DFT results

PBE run on Ba2LuNbO6 [Fm-3m] finished: mean atomic volume = 15.0 Å^3/atom
r2SCAN run on cubic perovskite CaHfO3 [Pm-3m] finished: mean atomic volume = 13.5 Å^3/atom
PBE run on Li6WO6 [R-3] finished: static εr = 13.4
PBE+U run on CsV3F10 [Pmma] finished: mean atomic volume = 14.2 Å^3/atom
SCAN run on W [Im-3m], +1% biaxial strain in the (001) plane finished: DOS near EF (about ±0.2 eV) = 0.408 states/eV per atom, mean magnitude of the group velocity on the Fermi surface = 8.693 10⁵ m/s
Stillinger-Weber (force field) run on CdHgZnSe3 [P3m1] (remark: without LO-TO splitting) finished: top zone-centre optical mode = 313 cm⁻¹
SevenNet-l3i5 (machine-learned potential) run on Cu4InGa3O8 [P-3m1], -2% biaxial strain in the (10-10) plane finished: E(ε) − E(0) = 10.05 meV per atom, mean in-plane stress (negative in compression) = -6.825 GPa
AM05 run on Pt2Co2SiSn3 [Pm] finished: DOS near EF (about ±0.2 eV) = 0.527 states/eV per atom
MACE-MPA-0 (machine-learned potential) run on SrPbSc4O8 [Amm2] finished: lowest optical-branch frequency at the BZ center (negative for an imaginary mode) = 40.73 cm⁻¹
LDA run on Ti2PtCu [P4mm] finished: calculated bandgap = 0.00 eV
LDA run on SrCaF4 [P4/mmm] finished: calculated lowest direct bandgap = 6.981 eV
LDA run on Si7C6Ge [Imm2], +0.8% uniaxial strain parallel to [001] finished: DOS near EF (about ±0.4 eV) = 0.073 states/eV per atom
GFN1-xTB (tight binding) run on Al8P5As3 [Pm] finished: K0 = 69 GPa
r2SCAN run on BaSrZr2O6 [Pmm2], -1.5% uniaxial strain parallel to [010] finished: calculated bandgap = 3.88 eV
PET-OMat-S (machine-learned potential) run on CoWSi2 [P4/mmm] finished: mean atomic volume = 12.8 Å^3/atom
optB86b-vdW run on PtNi2 [Immm], -3% uniaxial strain along [100] finished: magnetic moment per atom = 0.54 μ_B/atom
PBE+D3 run on zinc-blende SrO [F-43m] finished: mean atomic volume = 21.9 Å^3/atom; vs experiment: SrO (Fm-3m): volume = 17.01 Å³/atom (diffraction)
r2SCAN run on GeSSe, ultrathin sheet, biaxial in-plane strain ε = +2% (remark: without LO-TO splitting) finished: top zone-centre optical mode = 366 cm⁻¹
WC run on Ba2ZrRuO6 [C2/m], lattice parameters set to Sr2ZrRuO6 values finished: DOS near EF (about ±0.2 eV) = 0.255 states/eV per atom, degree of spin polarisation around EF = -88.88 %, maximum site-projected spin moment = 1.309 μ_B
PBE run on TaNb3N4 [Pmm2] (remark: without LO-TO splitting) finished: top zone-centre optical mode = 575 cm⁻¹
WC run on Y2RuFeSi2 [P-4m2] finished: DOS near EF (about ±0.2 eV) = 0.813 states/eV per atom
PBEsol0 run on WMoSe4 [P-6m2] finished: calculated bandgap = 2.02 eV; vs experiment: Mo0.5W0.5Se2 (monolayer, P63/mmc): optical gap = 1.65 eV (monolayer, 12 K, photoluminescence)
PBEsol run on TiMoN2 [P-3m1] (remark: doubtful) finished: DOS near EF (about ±0.2 eV) = 0.266 states/eV per atom, mean magnitude of the group velocity on the Fermi surface = 3.501 10⁵ m/s
PBEsol run on WGeSi [Cm], +3% uniaxial strain parallel to [010] finished: mean atomic volume = 14.5 Å^3/atom